We ran r2SCAN+rVV10 on the (001) surface of ZrSn2N4 [Imma] and found that its specific surface energy is 1.83 J m-2. We ran r2SCAN meta-GGA on Sr₄ON₂ [I4/mmm] and found that its net spin moment is 0.21 μB/atom. We ran r2SCAN meta-GGA on a neutral N vacancy in CuZn19SnGe19N40 [P1] (N-rich) and found that its formation enthalpy is 0.61 eV. When a neutral V vacancy in Li2Al2VO5 [C2/m] (V-rich) is calculated with r2SCAN+U, the formation enthalpy is -0.31 eV. When Zr3SbO8 [P1] is calculated with r2SCAN meta-GGA, the theoretical E_g is 3.02 eV. When Al₄NiSc₂Ge₂ [I4/mmm] is calculated with r2SCAN meta-GGA, the bulk elastic modulus is 105 GPa. We ran r2SCAN+rVV10 on InF3 [Pnma] and found that its cell volume per atom is 12.1 Å³/atom. In experiments on InF3 (R-3c), the volume is 15.19 Å³/atom (diffraction). We ran HSE06+D3 on Cs4Li3MgSbTe3 [P4/nmm] and found that its theoretical lowest direct bandgap is 1.43 eV, its bandgap calculated with spin–orbit coupling (SOC) is 1.20 eV, its mass density is 4.62 g cm⁻³ and its energy relative to competing phases is 0 meV per atom. When Mn₆Si₅ [Ibam] is calculated with r2SCAN meta-GGA, the bulk elastic modulus is 157 GPa. When ZrCaCs₂O₄ [P2/c] is calculated with r2SCAN+rVV10, the mass density is 5.49 g cm⁻³, the energy relative to competing phases is 89 meV per atom and the cohesive energy of the solid is 5.41 eV/atom. When GaAlS2 [R3m] is calculated with r2SCAN+rVV10, the mass density is 3.09 g cm⁻³, the energy relative to competing phases is 78 meV per atom and the cohesive energy of the solid is 4.14 eV/atom. When Zr3Ni2Si3 [Pnma] is calculated with r2SCAN meta-GGA, the cell volume per atom is 16.6 Å³/atom.